According to GGA-PBEsol, cubic perovskite YAlO₃ (at p = 2 GPa) has an average volume per atom of 9.8 Å3/atom. Experimentally, YAlO3 (P63/mmc) at ambient pressure has a volume of 12.34 Å³/atom (diffraction). At the GGA-PBE level, CdZn2S3 (R3) (-2% biaxial strain in the (0001) plane) shows a unit-cell parameter a of 6.720 Å, a c-axis lattice parameter of 19.76 Å, a density ρ of 4.374 g/cc, a mean NN distance of 2.373 Å, a minimum first-shell distance around Zn of 2.319 Å and a maximum distance from Zn to its first-shell neighbors of 2.403 Å. According to HSE, a two-dimensional crystal of SnSiSSe₃ (remark: doubtful) has an electron affinity of 5.47 eV. According to r²SCAN, trigonal PbSb₂O₆ (P3̄1m) (+0.8% (101̄0) biaxial strain) has a c-axis lattice parameter of 5.452 Å, a density ρ of 6.785 g/cc, a mean NN distance of 2.062 Å, a minimum first-shell distance around Pb of 2.583 Å, a maximum distance from Pb to its first-shell neighbors of 2.600 Å and a (101̄0) out-of-plane strain of -0.582 %. As measured, unstrained PbSb2O6 (PbSb2O6 type, P-31m) has a = 5.3, c = 5.37 Å. According to GGA-PBEsol, a two-dimensional crystal of Bi₃SbTe₆ has a calculated band gap of 0.82 eV. According to WC, orthorhombic FeB (Pnma) (-4.5% [100] uniaxial strain) has a magnetization M of 0.53 Bohr magnetons per atom. In the lab, unstrained FeB (beta-FeB type, Pnma) shows a saturation moment per atom of 0.55 μB (4 K, magnetometry). According to PBE0, rhombohedral SnGeTe₂ (R3̄m) has a calculated band gap of 0.98 eV. According to r²SCAN, tetragonal SrHfB₄C₄ (P4/m) has a DOS near EF (about ±0.2 eV) of 0.083 states/eV per atom.